* In4NSb3 in Pmm2: HSE06 hybrid DFT volume per atom 28.9 Å3/atom
* LiIrO2 in P-3m1: SevenNet-l3i5 (machine-learned potential) volume per atom 10.5 Å3/atom
* In2Al2N3P in Cm, +1.5% uniaxial strain along [001]: PET-OMat-S+D3(BJ) (machine-learned potential) volume per atom 15.2 Å3/atom
* HgGa4P4Te in R3m: r2SCAN meta-GGA volume per atom 22.6 Å3/atom
* Ta3S2 in I4/mmm: DFT-LDA volume per atom 15.5 Å3/atom [experiment: Ta3S2 (Aem2): volume = 18.05 Å³/atom (diffraction)]
* Li9BiSb2 in Immm: PET-OMAD-S (machine-learned potential) volume per atom 17.5 Å3/atom
* Ga4N3P in Cm: r2SCAN meta-GGA volume per atom 13.4 Å3/atom
* 3R-WS2 in R3m, +1.2% uniaxial strain along [1-100]: PET-OMAD-S+D3(BJ) (machine-learned potential) volume per atom 16.6 Å3/atom [experiment: unstrained WS2 (R3m): volume = 17.74 Å³/atom (diffraction)]